First-principles data

We ran r²SCAN on IrNW2 in P-6m2, no. 187 and found that its mean atomic volume is 13 Å3/atom.
We ran r²SCAN+D4 on AuSe in P21/c, no. 14 and found that its mean atomic volume is 23 Å3/atom. Experiment gives AuSe (C2/m) a volume of 23.11 Å³/atom (diffraction).
We ran r²SCAN+U on GaO5SnV in P-1, no. 2 and found that its mean atomic volume is 13 Å3/atom.
We ran r²SCAN+rVV10 on MgSb2I2 in P-3m1 and found that its mean atomic volume is 35 Å3/atom.
We ran r²SCAN on CaSc7O4 in R3m and found that its mean atomic volume is 16 Å3/atom.
When Ge2N10Sc2Ti5 in P-3m1, no. 164 is calculated with r²SCAN, the mean atomic volume is 11 Å3/atom.
When BeO3Pt in R-3c, no. 167 is calculated with r²SCAN, the mean atomic volume is 9 Å3/atom.
When As4CdGe2Mg in I-4, no. 82 is calculated with r²SCAN+rVV10, the mean atomic volume is 25 Å3/atom.